BaFeO3 (R3m): calculated and measured properties

Volume. Calculations give 13.18 Å³/atom with r2SCAN+U, 13.01 Å³/atom with r2SCAN and 13.52 Å³/atom with PBE+U. Measurements give 13.08 Å³/atom (293 K, diffraction).